Simulation summary

crystal & symmetry & system & experiment & theory & remark & result \\
\hline
Ca2HgNBi & P4/mmm & - & - & HSE06 & - & elastic constant C33 97.93 GPa; elastic constant C44 41.82 GPa; Poisson's ratio (Hill average) 0.278; longitudinal speed of sound in a polycrystal 3.758 km/s; transverse speed of sound in a polycrystal 2.083 km/s; elastic Debye temperature 245.3 K \\
platinum & I4/mmm & - & - & LDA & - & density of states within about 0.2 eV of the Fermi level 1.066 states/eV per atom; mean Fermi velocity 6.838 10⁵ m/s \\
rutile iridium dioxide & - & [001] axis strained uniaxially by +3% & unstrained IrO2 (rutile, P42/mnm): resistivity = 49 μΩ cm (300 K) & r2SCAN & - & phonon-limited resistivity at 300 K 8.7 μΩ cm \\
MgCdZn2S4 & R3m & - & - & r2SCAN & - & formation energy -1.09 eV per atom \\
BaPAs & P2_1/m & - & - & HSE06 & - & formation energy -0.83 eV per atom \\
ordered Ba0.5Ca0.5PtO3 & Amm2 & - & - & HSE06 & - & calculated band gap 2.72 eV \\
ordered Ga0.2Al0.8N & I4/m & [001] axis strained uniaxially by +1% & - & PBEsol & - & calculated band gap 3.24 eV \\
Fe7Al2 & P-3m1 & - & - & HSE06 & - & lowest optical phonon at the zone centre (negative if imaginary) 96.10 cm⁻¹ \\
TaN & P-62m & at 4 GPa & - & HSE06 & - & lowest optical phonon at the zone centre (negative if imaginary) 155.7 cm⁻¹ \\
LiBiF4 & I4_1/amd & - & - & r2SCAN & - & density 6.086 g/cm³; mean distance to the nearest neighbour 2.341 Å; lattice constant a 5.403 Å; lattice constant c 10.91 Å; mean distance from the Li site to its 8 nearest neighbours 2.338 Å \\
ZrGe & Fm-3m & - & - & MS-B86bl & - & formation energy -0.80 eV per atom \\
BaMgAu2Zn2 & P-3m1 & - & - & PBEsol & - & calculated band gap 0.00 eV \\
TiV2CN2 & P3m1 & - & - & PBEsol & - & elastic constant C13 119.4 GPa; elastic constant C33 823.5 GPa; elastic constant C44 142.7 GPa; largest spin moment on one atom 0.296 μB; Poisson's ratio (Hill average) 0.246; longitudinal speed of sound in a polycrystal 9.736 km/s \\
carborundum & P4_2/mnm & - & - & rev-vdW-DF2 & - & lowest optical phonon at the zone centre (negative if imaginary) 139.9 cm⁻¹ \\
FrCsAt2 & P4/mmm & - & - & HLE17 & doubtful & hole mass (harmonic mean over directions) 1.225 m_e \\
ScAgS2 & R-3m & - & - & HISS+SOC & - & calculated smallest direct gap 3.408 eV \\
La2SbSe & P4/mmm & - & - & PBEsol & - & volume 30.6 Å³ per atom \\
Cd2Al & Cmmm & - & - & PBEsol & - & calculated band gap 0.00 eV \\
CdHfF6 & Fm-3m & - & - & DD-RSH-CAM & - & calculated band gap 12.65 eV \\
CaCu2Se2 & P-3m1 & - & - & RPA@r2SCAN & - & formation energy -1.02 eV per atom \\
2H-zinc(II) sulfide & - & [1-100] axis strained uniaxially by +0.75% & unstrained ZnS (P63mc): volume = 19.81 Å³/atom (diffraction) & PBEsol & - & volume 19.3 Å³ per atom \\
BaTeI & Immm & - & - & TPSS & - & volume 44.8 Å³ per atom \\
cubic trisodium antimonide & Fm-3m & biaxially strained by +2.25% in the (001) plane, cell otherwise fixed & Na3Sb (hexagonal, P63/mmc): band gap = 1.1 eV (n-type photocathode) & rMGGAC & - & calculated smallest direct gap 1.705 eV \\
Y3Ag2In & P4/mmm & - & - & optB88-vdW & doubtful: it includes the strain energy of another functional's geometry & formation energy -0.44 eV per atom \\
WAlO4 & Cmmm & [001] axis strained uniaxially by -4.5% & unstrained WAlO4 (C2/m): volume = 9.78 Å³/atom (diffraction) & rMS-RPBEl & - & volume 9.9 Å³ per atom \\
BiCrF6 & R-3 & - & - & PBEsol+SOC & - & largest spin moment on one atom 2.784 μB; largest orbital moment on one atom, in size 0.056 μB \\
cubic caesium cadmium chloride & Pm-3m & +4.5% (001) biaxial strain & - & r2SCAN & without LO-TO splitting & highest zone-center phonon 270 cm⁻¹ \\
ordered BeSe0.5Te0.5 & I-42d & +1.5% (100) biaxial strain & - & PBEsol & - & energy relative to the unstrained cell 3.215 meV/atom; mean in-plane stress, positive in tension 1.740 GPa \\
FeCoSn4 & I422 & - & - & BLYP & - & density of states within about 0.4 eV of the Fermi level 0.764 states/eV per atom; spin polarisation near the Fermi level -35.39 %; largest spin moment on one atom 1.834 μB \\
V2Cu3Pd3 & C222 & - & - & MACE-MPA-0 (machine-learned potential) & not the ground state; doubtful: the cell and its end members may not have kept one structure & energy of mixing from VPd3 and VCu3 in the I4/mmm structure -66.41 meV/atom \\
BeTe & P42/mnm & - & BeTe (zinc blende, F-43m): smallest direct gap = 4.1 eV (300 K, optical reflection) & PBEsol & - & calculated smallest direct gap 2.163 eV \\
orthorhombic indium orthovanadate & - & - & volume = 13.53 Å³/atom (diffraction) & PET-MAD-S 1.6 (machine-learned potential) & - & volume 13.6 Å³ per atom \\